[HSE06] Cl6Cs2HgPb (space group P4/mmm), P4/mmm atomic arrangement with 67% mixed pairs: volume = 33.6 Å³ per atom
[HSE06] Ti2TaC (space group P63/mmc), at 5 GPa: volume = 13.8 Å³ per atom
[PBEsol] C8Si5Ti3 (space group P3m1), biaxially strained by +2% in the (11-20) plane: volume = 11.7 Å³ per atom
[optB88-vdW] C4Cl6Ge2O4Ru (space group P21/c), at a pressure of 4 GPa: volume = 18.1 Å³ per atom [experiment: C4Cl6Ge2O4Ru (P21/c) at ambient pressure: volume 22.58 Å³/atom (diffraction)]
[PET-OMat-S (machine-learned potential)] Nb10Ta (space group C2/m): volume = 18.3 Å³ per atom
[r²SCAN+D3(BJ)] C4H9NO2Se (space group P-1), uniaxial strain ε = -0.5% along [010]: volume = 8.8 Å³ per atom
[HSE06] LaSeTeTl (space group R3m): volume = 35.3 Å³ per atom
[PET-MAD-S 1.6 (machine-learned potential)] AuGaGe4Sb4 (space group P2), at a pressure of 3 GPa (remark: doubtful: this method may have relaxed the cell to another structure than the given one): volume = 23.4 Å³ per atom
[PBEsol] CuHgTlTe3 (space group Cm): volume = 31.8 Å³ per atom
[r²SCAN] GaNb6Pd (space group Pm-3): volume = 17.2 Å³ per atom
[SevenNet-0 (machine-learned potential)] MnFe5Pd2 (space group Pmmm) (remark: doubtful: it relaxed to a cell whose proportions differ from the given one's by over 8%): volume = 12.9 Å³ per atom
[PET-OMat-S (machine-learned potential)] B2 NiMn (space group Pm-3m), +2% uniaxial strain along [001]: volume = 12.4 Å³ per atom [experiment: unstrained NiMn (Pm-3m): volume 13.23 Å³/atom (diffraction)]
[HSE06] V7Cu (space group I4/mmm): volume = 12.9 Å³ per atom
[PET-OMat-S (machine-learned potential)] RuTi3 (space group Fm-3m), at a pressure of 5 GPa: volume = 15.1 Å³ per atom
[PET-MAD-S 1.6 (machine-learned potential)] TaV7 (space group I4/mmm), at a pressure of 4 GPa: volume = 13.8 Å³ per atom
[MACE-MPA-0 (machine-learned potential)] B6Co2HfTi (space group C2/m): volume = 8.7 Å³ per atom
[OFR2] moncheite (PtTe2), biaxially strained by +2% in the (0001) plane: volume = 25.0 Å³ per atom [experiment: unstrained PtTe2 (P-3m1): volume 24.43 Å³/atom (diffraction)]
[LDA+U] BrFeO (space group P2/c): volume = 17.0 Å³ per atom
[LDA] FeHf3 (space group P4/mmm): volume = 17.4 Å³ per atom
[MACE-MPA-0 (machine-learned potential)] Co3FeNi3 (space group P63/m), biaxially strained by -3.6% in the (0001) plane: volume = 10.5 Å³ per atom
[MACE-MPA-0 (machine-learned potential)] LiAlSnPbO6 (space group R3): volume = 11.7 Å³ per atom
[r²SCAN] Pd2AlSi (space group P21/c): volume = 15.0 Å³ per atom
[PET-OMat-S (machine-learned potential)] FeSe2 (space group C2/m): volume = 17.2 Å³ per atom [experiment: FeSe2 (Pnnm): volume 16.58 Å³/atom (diffraction)]
[PET-MAD-S 1.6 (machine-learned potential)] Zr3O (space group P6322), at 5 GPa: volume = 17.3 Å³ per atom [experiment: Zr3O (R-3c) at ambient pressure: volume 17.83 Å³/atom (diffraction)]